Computed values

We ran HSE12s on Pt5Cu7 (Cmmm) and found that its theoretical band gap E_g is 0.0 eV.
When ZrNCl (P4/nmm) (on the lattice of UNCl) is calculated with HSE06, the theoretical band gap E_g is 3.0 eV. In experiments on unstrained ZrNCl (R-3m), the band gap is 3.0 eV.
We ran HSE06+D3(BJ) on Bi2OSe2 (P4/nmm) (at p = 2 GPa) and found that its theoretical band gap E_g is 1.1 eV.
We ran DD-RSH-CAM on γ-silicon nitride (Fd-3m) (+1.5% (111) biaxial strain) and found that its theoretical band gap E_g is 5.1 eV. Measurements on unstrained Si3N4 (cubic spinel, Fd-3m) find a band gap of 4.8 eV (powder, soft X-ray absorption and emission spectroscopy).
We ran LDA (VWN) on gold monosulfide (Fm-3m) and found that its theoretical band gap E_g is 0.0 eV.
We ran vdW-DF2 on Pt3Ni2 (P-1) (antiferromagnetic order between adjacent (100) planes) and found that its theoretical band gap E_g is 0.0 eV.
When tetragonal scheelite BVO (uniaxial strain ε = -3% along [001]) is calculated with HSE06, the theoretical band gap E_g is 3.3 eV.
When Ga2Mg5Bi (I4/mmm) (+0.8% (001) biaxial strain) is calculated with LDA, the theoretical band gap E_g is 0.0 eV.
When Mg3ZnSeS2Te (C2) is calculated with HSE06, the theoretical band gap E_g is 2.4 eV.
We ran HSEsol on SrTaH7 (P2_1/m) (at p = 6 GPa) and found that its theoretical band gap E_g is 2.0 eV.
We ran HSE06 on MgCd2ZnTe4 (R3m) (R3m order with 10% unlike pairs) and found that its theoretical band gap E_g is 1.8 eV.
We ran LDA on Ca2Ni3PdGe2P2 (C2) (with the lattice vectors of Ca2PdRh3Ge2P2) and found that its theoretical band gap E_g is 0.0 eV.
We ran vdW-DF-cx on ordered HgSe0.25S0.75 (Cmmm) (with the lattice vectors of Pb4SeS3) and found that its theoretical band gap E_g is 0.0 eV.
When Pt4Cu5Al3 (P3m1) is calculated with AM05, the theoretical band gap E_g is 0.0 eV.
We ran PBEsol on KV2Br6 (P-31m) (spin-polarized, FM) and found that its theoretical band gap E_g is 0.0 eV.
When MgCdZnSe3 (P63mc) is calculated with SCAN0, the theoretical band gap E_g is 3.0 eV.